Simulation summary

Calculations on ScAl2 in P63/mmc, no. 194 with r²SCAN yield a magnetic moment per atom of 0.0 μB per atom.

Calculations on Mn3FeSiAs in Pmm2, no. 25 with r²SCAN yield a magnetic moment per atom of 0.9 μB per atom.

With r²SCAN, we obtain for TiNb2C3 in P-3m1, no. 164 a magnetic moment per atom of 0.0 μB per atom.

Calculations on LiMnPO4 in I-4, no. 82 with r²SCAN+U yield a magnetic moment per atom of 0.0 μB per atom.

Calculations on Nb4AlC3 MAX phase with r²SCAN yield a magnetic moment per atom of 0.0 μB per atom.

Calculations on Eu2H2(BH4)Cl in Cm, no. 8 with r²SCAN yield a magnetic moment per atom of 1.4 μB per atom.

With r²SCAN, we obtain for GdRh3C in Pm-3m, no. 221 (remark: the magnetic order is undecided) a magnetic moment per atom of 1.4 μB per atom. When GdRh3C (Pm-3m) is measured, the saturation moment per atom is 1.368 μB (cubic perovskite, ceramic, 2 K, isothermal magnetisation).

Calculations on BaPt2As2 in P4/nmm with r²SCAN yield a magnetic moment per atom of 0.0 μB per atom.

Calculations on CuCdO2Br in Cmcm with r²SCAN+rVV10 yield a magnetic moment per atom of 0.0 μB per atom.

With r²SCAN, we obtain for K2Ag3Pb2O6 in P-31m, no. 162 a magnetic moment per atom of 0.0 μB per atom.

Calculations on FeO in P2, no. 3 with r²SCAN+U yield a magnetic moment per atom of 0.0 μB per atom.

With r²SCAN, we obtain for HfNiBeB3 in Amm2, no. 38 a magnetic moment per atom of 0.0 μB per atom.

With r²SCAN, we obtain for CaFeO(PO4) in C2/c, no. 15 a magnetic moment per atom of 0.0 μB per atom.

With r²SCAN+rVV10, we obtain for K2Au3Sb2 in P3m1, no. 156 a magnetic moment per atom of 0.0 μB per atom.

With r²SCAN, we obtain for Cr2SeS2 in P1, no. 1 a magnetic moment per atom of 0.0 μB per atom.

Calculations on AsSeI in P3m1, no. 156 with r²SCAN yield a magnetic moment per atom of 0.0 μB per atom.